Q: What does DFT-LDA give for a sheet of Mg4I5Br3?
A: The ionization energy is 6.51 eV.

Task: estimate the GGA-PBEsol result for a nanosheet of ZrSnS4 (zirconium tin sulfide) in P2/m (2 layers).
Answer: ionization energy 6.53 eV

Q: What does LAK give for the (11-20) surface of BiSb (bismuth antimonide) in R3m (8.9 Å film)?
A: The ionization energy is 4.34 eV.

Q: What does HSE06@PBE give for a nanosheet of gamma-gallium selenide in R3m (3 layers) (remark: doubtful)?
A: The ionization energy is 5.68 eV.
Experimentally, GaSe (P-6m2) has an ionisation energy of 5.4 eV (ultraviolet photoemission in ultrahigh vacuum).

Q: What does DFT-LDA give for a (001)-oriented Ga2PAs surface in C2/m (6.7 Å film)?
A: The ionization energy is 5.07 eV.

Q: What does GGA-PBE give for the (11-20) surface of CdSiCTe in P3m1 (7.7 Å film)?
A: The ionization energy is 4.52 eV.

Task: estimate the GGA-PBE result for the (11-20) surface of ilmenite-type LiTaO3 in R-3 (10.5 Å film).
Answer: ionization energy 7.04 eV

Task: estimate the PBEsol+D3 result for the (11-20) surface of Ga4AlSb5 in R3m (4.4 Å film).
Answer: ionization energy 4.82 eV